DD-r²SCANH with spin-orbit coupling gives yttrium trifluoride [P31c, No. 159] a calculated energy band gap of 13.00 eV. DD-r²SCANH with spin-orbit coupling gives Rb2KSc(BO3)2 [P-3m1, No. 164] a calculated energy band gap of 6.81 eV. HSE predicts that Ca2Y2Te5 [R-3m, No. 166] has a calculated energy band gap of 1.76 eV. PBE0 predicts that lithium carbonate [C222_1, No. 20] has a calculated energy band gap of 8.24 eV. As measured, Li2CO3 (C2/c) has an optical gap of 7.5 eV (roughly, between 7.1 and 7.6 eV by the onset's assumed shape, at 295 K, by reflection electron energy loss spectroscopy). GGA-PBE predicts that Ta5OsB4 [P4/m] has a calculated energy band gap of 0.00 eV. GW (G0W0@HSE06) predicts that matlockite-type bismuth chloride oxide has a calculated energy band gap of 4.27 eV. In the lab, it shows a band gap of 3.2 eV (approximate value). HSE predicts that LaF4 [P-6] has a calculated energy band gap of 5.41 eV. HSE gives CsLu3O4Br2 [P4/mmm, No. 123] a calculated energy band gap of 2.94 eV. GW (G0W0@HSE06) predicts that K2PdAs2 [Cmcm, No. 63] (start: HSE06) has a calculated energy band gap of 1.50 eV. HSE predicts that In4Sn3O12 [P-1, No. 2] has a calculated energy band gap of 2.84 eV. In experiments on In4Sn3O12 (alloy, R-3), the optical gap is 3.8 eV (film, UV absorption edge). HSE gives germanium monohydride [P-3m1, No. 164] a calculated energy band gap of 1.75 eV. GGA-PBE gives cobalt [P-3m1, No. 164] a calculated energy band gap of 0.00 eV. Experiment gives Co (phase not stated) a band gap of 0 eV (a metal, no gap). r²SCAN gives LiLa2Al [Fm-3m, No. 225] a calculated energy band gap of 0.00 eV. HSE predicts that BiScSe3 [Pnma, No. 62] has a calculated energy band gap of 1.69 eV. r²SCAN predicts that K3CrMn2P3 [Pmmn, No. 59] has a calculated energy band gap of 0.00 eV. HSE gives rhodium triantimonide [Im-3, No. 204] a calculated energy band gap of 0.13 eV. HSE predicts that KNbO3 [P4mm] has a calculated energy band gap of 2.90 eV. GGA-PBE predicts that Nb5Pd4P4 [I4/m, No. 87] has a calculated energy band gap of 0.00 eV. HSE predicts that AgSiAs [R3m, No. 160] has a calculated energy band gap of 1.18 eV. HSE gives TlCu4S3 [P4/mmm, No. 123] a calculated energy band gap of 0.00 eV. r²SCAN+rVV10 predicts that LiTi2AsTe2 [R-3m] has a calculated energy band gap of 0.00 eV. GW (G0W0@r²SCAN) predicts that aluminum metaphosphate [C2/c, No. 15] (start: r²SCAN) has a calculated energy band gap of 9.68 eV. HSE predicts that K2MgCl4 [I4/mmm, No. 139] has a calculated energy band gap of 6.27 eV. GW (G0W0@r²SCAN) gives Na4ZnO3 [P-1, No. 2] (start: r²SCAN) a calculated energy band gap of 3.82 eV. r²SCAN predicts that TlNbTe2 [P-3m1, No. 164] has a calculated energy band gap of 0.00 eV. DD-RSH-CAM predicts that potassium hydride [Fm-3m, No. 225] has a calculated energy band gap of 6.47 eV. HSE gives BiPoF [R3m, No. 160] a calculated energy band gap of 1.33 eV. r²SCAN predicts that ThAl2 [P6/mmm, No. 191] has a calculated energy band gap of 0.00 eV. HSE predicts that SrMgCu2P2 [P6_3/mmc, No. 194] has a calculated energy band gap of 0.36 eV. r²SCAN predicts that Zr5ZnGa2 [Cmcm] has a calculated energy band gap of 0.00 eV. HSE predicts that RbSbAsF7 [P2_1, No. 4] has a calculated energy band gap of 5.94 eV. HSE gives LiAuI2 [C2/m, No. 12] a calculated energy band gap of 3.08 eV.